Within HSE06 hybrid DFT, Ge1 Si2 Sn1 (P2/m, monoclinic) (+1.5% biaxial strain in the (010) plane) (remark: doubtful: the step to a band edge, which was taken from another method's bands, may not hold here) is found to have a computed band gap E$_{g}$ of 0.0 eV.

Within DFT (PBEsol), Ag1 Lu1 Mo2 O8 (P-3m1, trigonal) is found to have a cell volume per atom of 16 Å3/atom.

Within DFT (PBEsol), O3 Ru1 Ti1 (R3c, rhombohedral) is found to have a hole effective mass m$_{h}$* harmonically averaged over directions of 0.581 m₀.

Within r2SCAN meta-GGA, B1 Ga1 In2 P4 (I-42m, tetragonal) (on the lattice of In2GaBAs4) is found to have a computed smallest direct gap of 0.603 eV.

As1 C1 Lu3 (Cmcm, orthorhombic) was studied in r2SCAN+SOC, where its cell volume per atom equals 20 Å3/atom.

Within r2SCAN meta-GGA, BiNbO4 (Cmc21) is found to have a distance from Nb to its farthest first-shell neighbor of 2.193 Å.

Within HSE06 hybrid DFT, Mg8 Se1 Te7 (Fmm2, orthorhombic) (-1.5% biaxial strain in the (100) plane) is found to have an effective mass of electrons of 0.21 m₀.

Within r2SCAN meta-GGA, Co2 Ni1 Si5 Ti1 (P3m1, trigonal) (+1.6% uniaxial strain along [11-20], other dimensions held) is found to have a computed band gap E$_{g}$ of 0.0 eV.

La4 Mg4 N4 O3 S1 (Cm, monoclinic) (+1.5% biaxial strain in the (001) plane) was studied in PBEsol+D3, where its computed band gap E$_{g}$ equals 0.8 eV.

Cs1 O2 Rb1 (C2/c, monoclinic) was studied in DFT (PBEsol), where its formation energy equals -1.1 eV/atom.

Within DFT (PBEsol), Ag3 Na1 S2 Se2 Zr1 (Cmm2, orthorhombic) is found to have a median photon energy hν for optical transitions of 4.613 eV.

LiAlSiGeO6 (P2) (-0.5% biaxial strain in the (010) plane) was studied in TASK, where its effective mass of electrons equals 0.61 m₀.

Within r2SCAN meta-GGA, Ag2 Au4 Y1 (I4/mmm, tetragonal) (+2% biaxial strain in the (001) plane, other dimensions held) is found to have a mean nearest-neighbour distance of 2.840 Å, a shortest bond length from Au to its first coordination sphere of 2.852 Å and a distance from Au to its farthest first-shell neighbor of 3.354 Å.

Ge2 Pt2 Ru5 Si2 (P3m1, trigonal) (at 15 GPa) was studied in MS0, where its computed band gap E$_{g}$ equals 0.0 eV.

Within r2SCAN meta-GGA, ilmenite-type NiTiO$_{3}$ is found to have a cell volume per atom of 10 Å3/atom. As measured, it has a volume of 10.08 Å³/atom (diffraction).

Cs3 Nb1 O4 (Imm2, orthorhombic) (+1.5% biaxial strain in the (001) plane) was studied in Hartree-Fock, where its computed band gap E$_{g}$ equals 11.9 eV.

Within B1WC, Ag2 Cd1 Ge1 S4 (I-42m, tetragonal) is found to have a computed band gap E$_{g}$ of 1.5 eV. Experiment gives Ag2 Cd1 Ge1 S4 (orthorhombic, Pna2_1, Pna21) a band gap of 2.32 eV.

Within MS1, Ge1 Rh7 (Pmm2, orthorhombic) (on the lattice of Co7Ge) is found to have an electronic density of states near the Fermi level (within about 0.2 eV) of 0.776 states/eV per atom.

Within WC, Au5 Ge1 Zn4 (P4/mmm, tetragonal) is found to have an electronic density of states near the Fermi level (within about 0.2 eV) of 0.233 states/eV per atom.

Within DFT (PBEsol), Cl6 Na1 Rb2 Sm1 (Fm-3m, cubic) is found to have a cell volume per atom of 30 Å3/atom.

Within DFT (PBEsol), As1 In1 Rb1 (C2/m, monoclinic) is found to have an isotropic aggregate V$_{S}$ of 1.391 km s⁻¹ and a Debye temperature Θ$_{D}$ from the average sound velocity of 145.7 K.

Within DFT (PBEsol), La2NiPtO6 (P21/c) (spins ferromagnetic) is found to have a total magnetic moment per atom of 0.2 Bohr magnetons per atom.

Within r2SCAN+D3(BJ)-ATM, C8H7BrSe2 (P-1) (remark: doubtful) is found to have a mean electronic dielectric constant ε$_{∞}$ of 3.928 and a n$_{∞}$ (orientational average) of 1.982.

Zr3Ni4Si3Ge (Imm2) (-3% biaxial strain in the (001) plane) was studied in r2SCAN meta-GGA, where its distance from Ge to its farthest first-shell neighbor equals 2.771 Å and its out-of-plane strain normal to (001) equals 2.205 %.